DFT results

antimony tribromide (SbBr3) in R-3, 2D sheet, 2 ML
functional: r²SCAN+D4
calculated band gap: 3.13 eV

magnesium tin lead bromide (MgSnPbBr6) in P312
functional: LDA
remark: doubtful: it includes the strain energy of another functional's geometry
energy of mixing from MgSn2Br6 and MgPb2Br6 in the P-31m structure: 0.142 meV/atom

CuBi intermetallic in P6_3/mmc, (10-10) facet, 7.5-Å-thick slab
functional: PBE+D3(BJ)
remark: doubtful: it includes the strain energy of another functional's geometry
surface energy: 0.96 J/m2

permingeatite (Cu3SbSe4), (100) facet, 8.4-Å-thick slab
functional: r²SCAN
density of states within about 0.2 eV of the Fermi level: 0.620 states/eV per atom

yttrium orthoaluminate (YAlO3) in R32, N_{O} (next to 2 Al and 2 Y), 8.33% N doping
functional: r²SCAN
net spin moment of the cell: 0.998 μB

ordered Mg0.5Cd0.5Se0.25S0.75 in Cm
functional: GGA-PBEsol
density: 3.805 g/cm³
mean distance to the nearest neighbour: 2.481 Å
lattice constant a: 15.09 Å
lattice constant b: 4.124 Å
lattice constant c: 7.141 Å
β of the conventional cell: 118.2 °

gallium(II) sulfide (GaS) in R3m
functional: PBE0@PBE
calculated band gap: 2.86 eV
measured: GaS (3-layer polytype, R3m): band gap 2.53 eV (nanostructure, optical)

iron rhodium (FeRh), film with its surfaces parallel to the (110) planes, approximately 11 Å thick, with In on the outermost Fe sites
functional: GGA-PBEsol
calculated band gap: 0.00 eV

lanthanum lutetium oxide (LaLuO3), film with its surfaces parallel to the (11-20) planes, around 8 Å in thickness, indices relative to the ordered structure's axes, outermost La exchanged for Al
functional: GGA-PBE
calculated band gap: 3.73 eV

fluorite-type CoSi2 in Fm-3m, (111) surface, 18.4 Å film
functional: LDA
work function: 5.25 eV
measured: CoSi2 (Fm-3m): work function 4.4 eV (approximate mid-value of reported values)

TiCuAl3 intermetallic in P3m1, (11-20) facet, 6.2-Å-thick slab
functional: GGA-PBEsol
work function: 4.30 eV

ordered In0.5Ga0.5S0.25Se0.75 in Cm, 2D sheet, 2 ML
functional: PBE0@PBE
remark: doubtful
ionization energy: 6.38 eV

SnGe2Te3 in Cm, (010) surface, 6.5 Å film
functional: LDA
electron affinity: 4.54 eV

PtCu4 intermetallic in Immm, Pt_{Cu} (q = 0) (next to 8 Cu and 4 Pt), 35-atom supercell, Cu-rich conditions
functional: PET-MAD-S 1.6 (machine-learned potential)
defect formation energy: 0.30 eV

AsLu2O8V in I-4m2
functional: GGA-PBE
mean electron mass: 2.30 m_e

LaB2C2 in C2/m, neutral B-on-C antisite, 30-atom cell
functional: GGA-PBE
mean outward shift of the defect site's first shell of neighbours: 0.075 Å
largest shift of a host atom: 0.112 Å

NiAl3 in R-3m, Cd substituting for Al (3-fold site), 16.7% Cd
functional: GGA-PBE
lattice constant a: 2.892 Å
lattice constant c: 25.47 Å
mean distance from the doped site to its 3 nearest neighbours: 2.762 Å
change in volume per atom: 5.511 %

silicon diselenide (SiSe2) in I-42d
functional: SevenNet-l3i5+D3(BJ) (machine-learned potential)
energy of formation: -0.42 eV/atom
measured: SiSe2 (Ibam): formation enthalpy -180 kJ/mol, or -0.61 eV/atom (298 K, thermochemical tables)

MgZnSe2 in P3m1, (11-20) surface, 6.2 Å film
functional: PBE+D3(BJ)
ionization energy: 5.98 eV

calcium magnesium sulfide (CaMgS2) in R-3m
functional: MACE-MPA-0 (machine-learned potential)
volume: 20.5 Å³/atom

ordered Cd0.5Hg0.5Br2 in P-4m2, with +0.75% equibiaxial strain applied parallel to (001)
functional: PBE+D3(BJ)
lattice constant a: 4.205 Å
lattice constant c: 11.26 Å

GePdPtSi in Pmn2_1, (100) facet, 7.2-Å-thick slab
functional: GGA-PBE
density of states within about 0.2 eV of the Fermi level: 0.447 states/eV per atom

ordered Al0.5In0.5Sb in P4/mmm
functional: GGA-PBEsol
energy of mixing from InSb and AlSb in the Fm-3m structure: 31.45 meV/atom

Ge2Sb in P2
functional: GGA-PBE
energy of formation: 0.22 eV/atom

Mg5Ge in R32
functional: GGA-PBE
remark: doubtful
density of states within about 0.4 eV of the Fermi level: 0.468 states/eV per atom

As2Ga2InP in P3m1
functional: PBE0
calculated smallest direct gap: 1.184 eV

calcium magnesium cadmium sulfide (CaMgCdS3) in P-62m
functional: GGA-PBE
energy of formation: -1.23 eV/atom

FeSi-type GaPt, (110) facet, 3.5-Å-thick slab
functional: GGA-PBEsol
surface energy: 1.37 J/m2

ordered Mg0.75Zn0.25O in Pm-3m, Ga_{Mg}, 1 of 12 replaced
functional: vdW-DF
remark: doubtful
net spin moment of the cell: 0.379 μB
largest spin moment on one atom: 0.106 μB

W2AlSi3 in P4mm, (110) surface, 6.9 Å film
functional: GGA-PBE
surface energy: 2.18 J/m2

ordered Zr0.25Ti0.75CoSb in P-43m
functional: GGA-PBEsol
mean electron mass: 1.98 m_e

Bi2Sb2Se3Te3 in Cm, neutral Sb vacancy (site 2 of 2), 30-atom cell, from the pure elements
functional: r²SCAN+D3(BJ)
defect formation energy: 2.32 eV